{"compound": "cubic EuCrAmSnO6", "space_group": "#216", "method": "r2SCAN+U", "formation enthalpy [eV atom⁻¹]": -2.63}
{"compound": "Ba2SiSe2S2", "space_group": "P21/m", "method": "r2SCAN+rVV10", "formation enthalpy [eV atom⁻¹]": -1.80}
{"compound": "Cs2CuCmCl6", "space_group": "Fm-3m", "method": "r2SCAN+rVV10", "formation enthalpy [eV atom⁻¹]": -2.13}
{"compound": "trigonal KP2TeO8", "space_group": "#147", "method": "DFT (r2SCAN)", "formation enthalpy [eV atom⁻¹]": -1.91}
{"compound": "monoclinic Y6CO3N2", "space_group": "#12", "method": "DFT (r2SCAN)", "formation enthalpy [eV atom⁻¹]": -2.41}
{"compound": "monoclinic C14H10Cl2Cu2N4", "space_group": "#14", "method": "r2SCAN+rVV10", "formation enthalpy [eV atom⁻¹]": -0.01}
{"compound": "PtAu2Bi4", "space_group": "Cmmm", "method": "r2SCAN+rVV10", "formation enthalpy [eV atom⁻¹]": -0.01}
{"compound": "CoRh2Pt3", "space_group": "P21/m", "method": "DFT (r2SCAN)", "formation enthalpy [eV atom⁻¹]": -0.07}
{"compound": "tetragonal Sr3MgGa2", "space_group": "#123", "method": "DFT (r2SCAN)", "formation enthalpy [eV atom⁻¹]": -0.28}
{"compound": "Ra3YbNb2O9", "space_group": "P-3m1", "method": "DFT (r2SCAN)", "formation enthalpy [eV atom⁻¹]": -3.19}
{"compound": "Tl4MgNi4O12", "space_group": "P1", "method": "r2SCAN+U", "formation enthalpy [eV atom⁻¹]": -1.01}
{"compound": "orthorhombic Cs4Ni3F10", "space_group": "#64", "method": "r2SCAN+U", "formation enthalpy [eV atom⁻¹]": -2.67}
{"compound": "rhombohedral MgGa2Te4", "space_group": "#166", "method": "r2SCAN+rVV10", "formation enthalpy [eV atom⁻¹]": -0.55}
{"compound": "orthorhombic RbCu4Br7", "space_group": "#31", "method": "r2SCAN+rVV10", "formation enthalpy [eV atom⁻¹]": -0.67}
{"compound": "La4NiIn", "space_group": "P21/m", "method": "DFT (r2SCAN)", "formation enthalpy [eV atom⁻¹]": -0.33}
{"compound": "cubic Cu3MgMn4O12", "space_group": "#204", "method": "r2SCAN+U", "formation enthalpy [eV atom⁻¹]": -1.61}
{"compound": "Rb3Sr2PaO6", "space_group": "C2/m", "method": "DFT (r2SCAN)", "formation enthalpy [eV atom⁻¹]": -2.79}
{"compound": "orthorhombic Ti4V3Mn5", "space_group": "#38", "method": "DFT (r2SCAN)", "formation enthalpy [eV atom⁻¹]": -0.14}
{"compound": "HoPdGe", "space_group": "Imm2", "method": "DFT (r2SCAN)", "formation enthalpy [eV atom⁻¹]": -1.06}
{"compound": "monoclinic Ag3ReBr7", "space_group": "#8", "method": "r2SCAN+rVV10", "formation enthalpy [eV atom⁻¹]": -0.38}
{"compound": "monoclinic MgCd2NpO6", "space_group": "#14", "method": "r2SCAN+U", "formation enthalpy [eV atom⁻¹]": -2.33}
{"compound": "orthorhombic La2Ga", "space_group": "#62", "method": "DFT (r2SCAN)", "formation enthalpy [eV atom⁻¹]": -0.49}
{"compound": "perovskite KTaO3", "method": "DFT (r2SCAN)", "formation enthalpy [eV atom⁻¹]": -2.93, "observed": "formation enthalpy -1408 kJ/mol (perovskite, powder, calorimetry)"}
{"compound": "W2Fe5AlB2", "space_group": "P4/mbm", "method": "DFT (r2SCAN)", "formation enthalpy [eV atom⁻¹]": -0.13}